DFT results

Task: estimate the DFT (LDA) result for Te at the As position (site 5 of 7) in InGa6As7 in Cm (1 out of 21) (remark: doubtful: it includes the strain energy of another functional's geometry).
Answer: substitution energy E_sub 0.59 eV

Task: estimate the DFT-PBEsol result for BaAs in P-1.
Answer: density of states N(E) averaged over approximately E_F ± 0.4 eV 0.236 states/eV per atom

Task: estimate the r2SCAN+SOC result for neutral antisite Al on the Ir sublattice (site 3 of 3) in La2Ir4AlSn3 in P-4m2 (30-site supercell, all Δμ = 0 relative to the elemental phases).
Answer: defect formation energy 0.78 eV

Task: estimate the DFT-r2SCAN result for Zr2RhNiCu2In2 in P-4m2.
Answer: unit cell dimension a 4.512 angstrom and lattice constant c 6.405 angstrom

Task: estimate the DFT (LDA) result for the RhNi4 (110) surface in I4/m (4.0 Å thick film) (remark: doubtful: it includes the strain energy of another functional's geometry).
Answer: specific surface energy 3.41 J m⁻²

Q: What does DFT-PBEsol give for Ge substituting for Ir in L10 VIr in P4/mmm (1 in 16)?
A: The density of states N(E) averaged over approximately E_F ± 0.4 eV is 0.971 states/eV per atom.

Task: estimate the DFT-PBEsol result for the (11-20) surface of Pt2Ni3Sn4 in P3m1 (6.2 Å film).
Answer: specific surface energy 1.25 J m⁻²

Task: estimate the DFT (LDA) result for As substituting for Ge (site 1 of 5) in Sn5Ge5Si2 in P3m1 (1 in 15) (remark: doubtful: it includes the strain energy of another functional's geometry).
Answer: substitution energy E_sub 0.22 eV

Q: What does DFT-HSE06 give for the La2CoPtGe4 (110) surface in Amm2 (4.6 Å thick film)?
A: The work function is 3.66 eV.

Task: estimate the rev-vdW-DF2 result for neutral antisite Mo on the Te sublattice in NbMoSe2Te2 in P-6m2 (24-site supercell, all Δμ = 0 relative to the elemental phases).
Answer: defect formation energy 3.38 eV

Task: estimate the DFT-PBEsol result for SrMg6In2 in P4/mmm.
Answer: density of states N(E) averaged over approximately E_F ± 0.4 eV 0.420 states/eV per atom and maximum zone-centre vibrational frequency of the computational cell 242.9 cm⁻¹

Q: What does DFT-PBEsol give for Zr6CuGa2 in P-62m?
A: The calculated VBM–CBM gap is 0.00 eV.

Task: estimate the DFT-PBEsol result for neutral antisite As on the Bi sublattice in Pd5BiAs in P4/mmm (28-site supercell, all Δμ = 0 relative to the elemental phases).
Answer: defect formation energy 0.28 eV

Task: estimate the DFT-r2SCAN result for a neutral Ce vacancy in CeNiSb2 in P4/nmm (32-atom cell).
Answer: density of states N(E) averaged over approximately E_F ± 0.4 eV 1.675 states/eV per atom

Task: estimate the DFT (LDA) result for a neutral B interstitial in Ti3GaN2 in P63/mmc (48-atom cell).
Answer: density of states N(E) averaged over approximately E_F ± 0.4 eV 0.444 states/eV per atom

Task: estimate the DFT-HSE06 result for I at the Se position (site 2 of 2) in ZnIn2S2Se2 in P1 (1 out of 10).
Answer: calculated largest energy gap near the Fermi level 2.073 eV and calculated highest occupied to lowest unoccupied eigenvalue gap 0.000 eV

Q: What does r2SCAN+rVV10 give for Ge substituting for As in Mn3As in P21/m (1 in 8)?
A: The maximum local spin moment is 4.063 Bohr magnetons.

Q: What does MS1 give for ScVO4 in P2/c?
A: The harmonic mean of the directional hole effective masses is 1.474 m_e.

Q: What does MACE-MPA-0 (machine-learned potential) give for Sr2CdO3 in Immm (remark: without LO-TO splitting)?
A: The highest phonon wavenumber at q = 0 (without LO–TO splitting) is 379 cm⁻¹.

Task: estimate the WC result for Sr4AuGa in P4/mmm.
Answer: calculated VBM–CBM gap 0.00 eV

Q: What does r2SCAN+rVV10 give for Ta at the W position (site 1 of 4) in ordered WS0.25Te1.75 in P1 (1 out of 8)?
A: The unit cell dimension a is 3.516 angstrom, the lattice parameter b is 6.084 angstrom, the lattice constant c is 14.41 angstrom, the doped-site bond distance d_avg, averaged over the 6 nearest neighbours is 2.703 angstrom and the per-atom volume change ΔV/V_0 is 0.407 %.

Q: What does DFT-r2SCAN give for As at the Si position (site 5 of 5) in Sn4Ge3Si5 in P3m1 (1 out of 15)?
A: The calculated highest occupied to lowest unoccupied eigenvalue gap is 0.000 eV.

Task: estimate the rVV10 result for the UHg2 (10-11) surface in P6/mmm (9.8 Å thick film) (remark: doubtful: it includes the strain energy of another functional's geometry).
Answer: specific surface energy 1.14 J m⁻²

Q: What does v2-sregTM give for the ZrGaSe (100) surface in P4/nmm (3.7 Å thick film)?
A: The work function is 4.60 eV.

Q: What does r2SCAN+rVV10 give for the (001) surface of Co5Ni2 in C2/m (10.8 Å film)?
A: The net spin moment is 1.55 μB per atom.

Q: What does DFT (LDA) give for Mn3Ni in P63/mmc?
A: The density of states N(E) averaged over approximately E_F ± 0.2 eV is 0.689 states/eV per atom.

Task: estimate the DFT-PBEsol result for Cm3CdO4 in Pm-3m (remark: not the ground state).
Answer: average volume per atom 14.8 Å3/atom

Task: estimate the DFT-r2SCAN result for the BaLaFeO4 (100) surface in I4mm (5.6 Å thick film).
Answer: net spin moment 0.71 μB per atom

Q: What does DFT-PBEsol give for a neutral Pb vacancy in Pb2CdTe3 in Immm (30-atom cell, from the pure elements)?
A: The defect formation energy is 1.56 eV.

Q: What does DFT-PBEsol give for FeCo2PdNi4 in P-4m2?
A: The density of states N(E) averaged over approximately E_F ± 0.4 eV is 1.137 states/eV per atom, the spin polarization near E_F is -57.42 % and the maximum local spin moment is 2.670 Bohr magnetons.

Q: What does DFT-PBEsol give for Mg3IrCu2 in P-3m1?
A: The bulk elastic modulus is 98 GPa.

Q: What does HSE12s give for the GdAlO3 perovskite (100) surface in Pnma (5.3 Å thick film)?
A: The calculated VBM–CBM gap is 4.68 eV.
In experiments on bulk GdAlO3 (Pnma), the optical gap is 7.08 eV (host exciton energy).